Task: estimate the rSCAN result for VNb2WSi4 in Pmmm (at 12 GPa).
Answer: average DOS within approximately ±0.2 eV of the Fermi level 0.535 states/eV per atom

Task: estimate the SCAN+rVV10 result for HfV₄C₄P in #139.
Answer: average DOS within approximately ±0.2 eV of the Fermi level 0.670 states/eV per atom

Task: estimate the MS-B86bl result for HfNbS₃Te in #156 (-1.5% uniaxial strain parallel to [1-100]).
Answer: average DOS within approximately ±0.2 eV of the Fermi level 0.543 states/eV per atom

Q: What does DFT-PBEsol give for GeSi₂ in #63?
A: The average DOS within approximately ±0.2 eV of the Fermi level is 0.430 states/eV per atom.

Q: What does v2-sregTM give for La₅As₄Bi in #139?
A: The average DOS within approximately ±0.2 eV of the Fermi level is 0.074 states/eV per atom.

Q: What does mBEEF give for Co₆BSiGe in #174 (NM calculation)?
A: The average DOS within approximately ±0.2 eV of the Fermi level is 1.447 states/eV per atom.

Task: estimate the SOGGA result for ZrRu₅Si₄ in #123.
Answer: average DOS within approximately ±0.2 eV of the Fermi level 0.382 states/eV per atom

Q: What does DFT-PBEsol give for Fe5RuPd4 in Cmmm?
A: The average DOS within approximately ±0.2 eV of the Fermi level is 0.957 states/eV per atom, the near-E_F spin polarization is -9.94 % and the max. atomic spin moment m_s is 2.869 μB.

Task: estimate the WC result for RhCo₇ in #225.
Answer: average DOS within approximately ±0.2 eV of the Fermi level 1.231 states/eV per atom, near-E_F spin polarization -59.95 % and max. atomic spin moment m_s 1.778 μB

Task: estimate the HSE06+D3(BJ) result for TaS₂ in #42.
Answer: average DOS within approximately ±0.2 eV of the Fermi level 0.588 states/eV per atom and mean carrier speed at the Fermi energy 3.494 10⁵ m/s

Q: What does r2SCAN+D3(BJ) give for VSn₂SSe₅ in #156?
A: The average DOS within approximately ±0.2 eV of the Fermi level is 0.291 states/eV per atom, the near-E_F spin polarization is 75.79 % and the max. atomic spin moment m_s is 1.522 μB.

Q: What does DFT (r2SCAN) give for Fe₅Co₂Ni in #35?
A: The average DOS within approximately ±0.2 eV of the Fermi level is 0.666 states/eV per atom, the near-E_F spin polarization is -60.50 % and the max. atomic spin moment m_s is 2.727 μB.

Task: estimate the DFT (r2SCAN) result for TaTiCo₆ in #25 (biaxial ε_∥ = -1%, (001) plane) (remark: doubtful).
Answer: average DOS within approximately ±0.2 eV of the Fermi level 0.762 states/eV per atom, near-E_F spin polarization -44.76 %, max. atomic spin moment m_s 1.606 μB, energy relative to the unstrained structure 2.726 meV/atom and mean in-plane stress (negative in compression) -3.702 GPa

Task: estimate the DFT (r2SCAN) result for Ni2Pd4Ge3 in Amm2 (+2% biaxial strain in the (001) plane).
Answer: average DOS within approximately ±0.2 eV of the Fermi level 0.299 states/eV per atom

Q: What does DFT-PBEsol give for KRuBi₂O₆ in #146?
A: The average DOS within approximately ±0.2 eV of the Fermi level is 0.510 states/eV per atom and the near-E_F spin polarization is -35.43 %.

Task: estimate the SG4 result for InYSe₂ in #15.
Answer: average DOS within approximately ±0.2 eV of the Fermi level 0.347 states/eV per atom

Q: What does DFT-PBEsol give for CaCo5 in P6/mmm (+1.2% shear strain between [11-20] and [1-100])?
A: The average DOS within approximately ±0.2 eV of the Fermi level is 1.510 states/eV per atom, the near-E_F spin polarization is -82.09 %, the max. atomic spin moment m_s is 1.642 μB, the energy relative to the unstrained structure is 0.292 meV/atom and the shear stress τ is 0.610 GPa.

Q: What does DFT (r2SCAN) give for LaGa2Sb in P4/mmm?
A: The average DOS within approximately ±0.2 eV of the Fermi level is 0.394 states/eV per atom.

Task: estimate the DFT-PBEsol result for Y4IrSe3 in Cmmm (on the lattice of Y4IrS3).
Answer: average DOS within approximately ±0.2 eV of the Fermi level 0.575 states/eV per atom

Q: What does DFT (r2SCAN) give for TiPdGe in #189 (+0.8% uniaxial strain parallel to [0001])?
A: The average DOS within approximately ±0.2 eV of the Fermi level is 0.505 states/eV per atom, the energy relative to the unstrained structure is 0.487 meV/atom and the axial stress under uniaxial loading (tensile positive) is 0.900 GPa.

Q: What does hybrid DFT (HSE06) give for Si₄CSn₃ in #25 ((001) in-plane biaxial strain of +2%, no out-of-plane cell relaxation)?
A: The average DOS within approximately ±0.2 eV of the Fermi level is 0.036 states/eV per atom.

Task: estimate the r2SCAN+rVV10 result for Hf₃Ti₃Ge₂Si in #189.
Answer: average DOS within approximately ±0.2 eV of the Fermi level 0.463 states/eV per atom

Task: estimate the DFT-PBEsol result for Cu7Cd in Fm-3m.
Answer: average DOS within approximately ±0.2 eV of the Fermi level 0.312 states/eV per atom, Hill-averaged shear modulus G_H 40.05 GPa, modulus of elasticity (Hill average) 110.1 GPa, elastic tensor component C11 171.3 GPa, elastic tensor component C12 134.9 GPa and elastic tensor component C44 67.34 GPa

Task: estimate the vdW-DF-cx result for SnMoTe₄ in #8.
Answer: average DOS within approximately ±0.2 eV of the Fermi level 0.558 states/eV per atom

Q: What does MVS give for Ta₃Cr₄ in #139 (in the Ta₃Nb₄ lattice) (remark: doubtful: the result may owe much to the strain of another method's geometry)?
A: The average DOS within approximately ±0.2 eV of the Fermi level is 1.429 states/eV per atom.

Task: estimate the DFT (LDA) result for VC in #187.
Answer: average DOS within approximately ±0.2 eV of the Fermi level 1.189 states/eV per atom, mean carrier speed at the Fermi energy 2.361 10⁵ m/s and max. atomic spin moment m_s 0.000 μB

Q: What does vdW-DF3-opt2 give for TiNb₃CN₃ in #156 (-2.4% uniaxial strain parallel to [11-20])?
A: The average DOS within approximately ±0.2 eV of the Fermi level is 0.415 states/eV per atom.

Q: What does BLYP give for Ni3Ag in Pm-3m (remark: doubtful)?
A: The average DOS within approximately ±0.2 eV of the Fermi level is 1.524 states/eV per atom and the mean carrier speed at the Fermi energy is 2.256 10⁵ m/s.

Task: estimate the DFT (r2SCAN) result for post-perovskite Fe₂O₃ in #63.
Answer: average DOS within approximately ±0.2 eV of the Fermi level 0.227 states/eV per atom, near-E_F spin polarization 55.19 % and max. atomic spin moment m_s 4.111 μB
As measured, Fe2O3 (R-3c) has an ordered moment of 4.22 μB (powder, for Fe, neutron diffraction).

Q: What does DFT-PBEsol give for CoPd in R-3m (at 12 GPa)?
A: The average DOS within approximately ±0.2 eV of the Fermi level is 1.019 states/eV per atom, the mean carrier speed at the Fermi energy is 3.759 10⁵ m/s, the near-E_F spin polarization is -72.32 %, the max. atomic spin moment m_s is 1.839 μB, the spin-orbit-induced magnetic anisotropy energy (positive for an easy axis) is 0.125 meV/atom and the MAE per unit volume (positive for easy-axis anisotropy) is 1.655 MJ/m³.
Experimentally, CoPd (phase not stated) at ambient pressure has an ordered moment of 2 μB (for Co, neutron diffraction).

Q: What does DFT (r2SCAN) give for Ti₃Mo₄ in #139 (biaxial ε_∥ = -1.6%, (001) plane)?
A: The average DOS within approximately ±0.2 eV of the Fermi level is 0.970 states/eV per atom, the energy relative to the unstrained structure is 9.461 meV/atom and the mean in-plane stress (negative in compression) is -5.955 GPa.

Q: What does rMS-RPBEl give for CoRhNi4Zn2C2 in I4/mmm?
A: The average DOS within approximately ±0.2 eV of the Fermi level is 0.669 states/eV per atom.